Computed values

Formula & Space group & System & Method & Remark & Result & lab value \\
\hline
Al4P2AsSb & Amm2 & -0.75% biaxial strain in the (001) plane & DFT (r2SCAN) & - & longest P–neighbour distance in the first coordination sphere 2.437 Å; strain perpendicular to the (001) plane 0.707 % & - \\
NaLiSrBr4 & Cm & at 1 GPa & DFT (r2SCAN) & - & volume per atom 29.6 Å^3/atom & - \\
MgMn₃SeTe₃ & C2, No. 5 & - & optPBE-vdW & - & E_f -0.39 eV per atom & - \\
ordered Hg₀.₂₅Cd₀.₇₅S₀.₅Se₀.₅ & Pmm2, No. 25 & using the HgMg₃S₂Se₂ cell parameters & PBE0 & - & calculated VBM–CBM gap 2.01 eV & - \\
zincblende beryllium selenide & F4̄3m, No. 216 & (001) plane strained biaxially by -1.5% & DFT (PBEsol) & - & volume per atom 16.6 Å^3/atom & - \\
Sc2AlN3 & Immm & at 2 GPa & PET-MAD-S 1.6 (machine-learned potential) & - & volume per atom 10.3 Å^3/atom & - \\
YCo₄Ga & F4̄3m, No. 216 & -3% axial strain in the [001] direction & DFT (PBEsol) & - & minimum optical phonon frequency ω_min at the Γ point (imaginary modes negative) 105.9 cm⁻¹ & - \\
CdSiN₂ & I4̄2d, No. 122 & (001) plane strained biaxially by +2.4% & hybrid DFT (HSE06) & - & calculated VBM–CBM gap 2.95 eV & - \\
ZrCuIn & P63mc & - & DFT (PBEsol) & - & electronic density of states near the Fermi level (within about 0.2 eV) 0.321 states/eV per atom; shear modulus (VRH average) 64.83 GPa; VRH Young's modulus 163.4 GPa; elastic tensor component C11 205.6 GPa; elastic tensor component C12 92.80 GPa; elastic tensor component C13 70.72 GPa & - \\
LaPtCu₄ & P6̄m2, No. 187 & - & SCAN & - & electronic density of states near the Fermi level (within about 0.2 eV) 0.430 states/eV per atom & - \\
CaPdNiP₂ & I4̄m2, No. 119 & +1.2% axial strain in the [001] direction & hybrid DFT (HSE06) & without LO-TO splitting & highest optical phonon frequency at Γ 420 cm⁻¹ & - \\
TiRu₂RhAl₂ & Cmmm, No. 65 & ε = +2.4% along [010], all other strain components zero & DFT (r2SCAN) & - & nearest-neighbor distance averaged over all atoms 2.621 Å; shortest bond length from Ru to its first coordination sphere 2.620 Å; longest Ru–neighbour distance in the first coordination sphere 2.630 Å & - \\
rocksalt strontia & - & (110) plane strained biaxially by -1.2% & WC & - & volume per atom 16.6 Å^3/atom & unstrained SrO (Fm-3m): volume 14.99 Å³/atom (diffraction) \\
BaAu₂AgZn₂ & C2/m, No. 12 & - & hybrid DFT (HSE06) & - & calculated VBM–CBM gap 0.00 eV & - \\
Cs₃AuBr₂ & I4/mmm, No. 139 & using the Cs₃AuI₂ cell parameters & PBEsol+D3 & - & minimum optical phonon frequency ω_min at the Γ point (imaginary modes negative) 25.86 cm⁻¹ & - \\
Rb3LaCl6 & R-3 & - & HISS & without LO-TO splitting & highest optical phonon frequency at Γ 251 cm⁻¹ & - \\
ordered PbHf₀.₅Ti₀.₅O₃ & R3, No. 146 & - & DFT (PBEsol) & - & bulk elastic modulus 38 GPa & - \\
Ti₃Sn₂S₅Se₅ & P3m1, No. 156 & using the Hf₃Sn₂S₅Se₅ cell parameters & rVV10 & without LO-TO splitting & highest optical phonon frequency at Γ 306 cm⁻¹ & - \\
ordered Mg₀.₅Zn₀.₅Te & P4̄m2, No. 115 & (001) plane strained biaxially by -1.5% & DFT (PBEsol) & - & total energy per atom referenced to zero strain 2.183 meV atom⁻¹; average of the two in-plane principal stresses (tension taken as positive) -0.777 GPa & - \\
Sc₂InBN₄ & Pm, No. 6 & - & PBE0 & - & calculated minimum direct energy gap 2.865 eV & - \\
TlZnF₃ & Pm3̄m, No. 221 & - & DFT (r2SCAN) & - & directionally averaged lattice thermal conductivity κL at 300 K 2.202 W m-1 K-1; κl,avg (300 K, no isotope scattering) 2.211 W m-1 K-1 & - \\
B₂NP & Pmn2₁, No. 31 & - & r2SCAN+D4 & - & volume per atom 8.6 Å^3/atom & - \\
Al3AsSb2 & P3m1 & at 0.5 GPa & PBEsol on HSE06 bands+SOC & - & directionally averaged electron mobility at 300 K 2634 cm² V⁻¹ s⁻¹; electron mobility perpendicular to the c axis at 300 K 2883 cm² V⁻¹ s⁻¹; electron mobility along the c axis at 300 K 2136 cm² V⁻¹ s⁻¹; p-type carrier mobility at 300 K (orientational average) 762.0 cm² V⁻¹ s⁻¹; basal-plane μp at 300 K 1053 cm² V⁻¹ s⁻¹; hole mobility along the c axis at 300 K 180.0 cm² V⁻¹ s⁻¹ & - \\
V₄GaSnC₂ & P6̄m2, No. 187 & using the V₄GaGeC₂ cell parameters & hybrid DFT (HSE06) & - & electronic density of states near the Fermi level (within about 0.2 eV) 0.343 states/eV per atom & - \\
baddeleyite-type NbNO & P2₁/c, No. 14 & (010) plane strained biaxially by +0.5% & OFR2 & - & volume per atom 10.7 Å^3/atom & unstrained NbNO (P21/c): volume 10.65 Å³/atom (diffraction) \\
In₃N₂P & I4̄m2, No. 119 & - & hybrid DFT (HSE06) & - & minimum optical phonon frequency ω_min at the Γ point (imaginary modes negative) 77.33 cm⁻¹ & - \\
BaLaCd₂Zn₂ & P3̄m1, No. 164 & - & hybrid DFT (HSE06) & - & minimum optical phonon frequency ω_min at the Γ point (imaginary modes negative) 47.04 cm⁻¹ & - \\
Mg₄CuGa & I422, No. 97 & (100) plane strained biaxially by +1.5% & HSE03 & - & electronic density of states near the Fermi level (within about 0.2 eV) 0.327 states/eV per atom; average of the two in-plane principal stresses (tension taken as positive) 0.554 GPa & - \\
TiHfPtSe₆ & P312, No. 149 & - & r2SCAN+rVV10 & - & crystallographic density Dx 7.024 g/cc; nearest-neighbor distance averaged over all atoms 2.558 Å; a-axis length 6.241 Å; unit-cell edge length c 6.275 Å; average of the 6 shortest interatomic distances from the Hf site 2.654 Å & - \\
AuAsO₂ & P2₁/m, No. 11 & (001) plane strained biaxially by +0.8% & DFT (r2SCAN) & doubtful: this method may have relaxed the cell to another structure than the given one & minimum optical phonon frequency ω_min at the Γ point (imaginary modes negative) 66.83 cm⁻¹; one-third of the trace of the high-frequency dielectric tensor 6.225 & - \\
ZrAuAl5 & P4/mmm & - & HISS & - & calculated VBM–CBM gap 0.00 eV & - \\
zinc germanium diarsenide & Pna2₁, No. 33 & - & hybrid DFT (HSE06) & - & E_f -0.23 eV per atom & ZnGeAs2 (I-42d): formation enthalpy -73.2 kJ/mol \\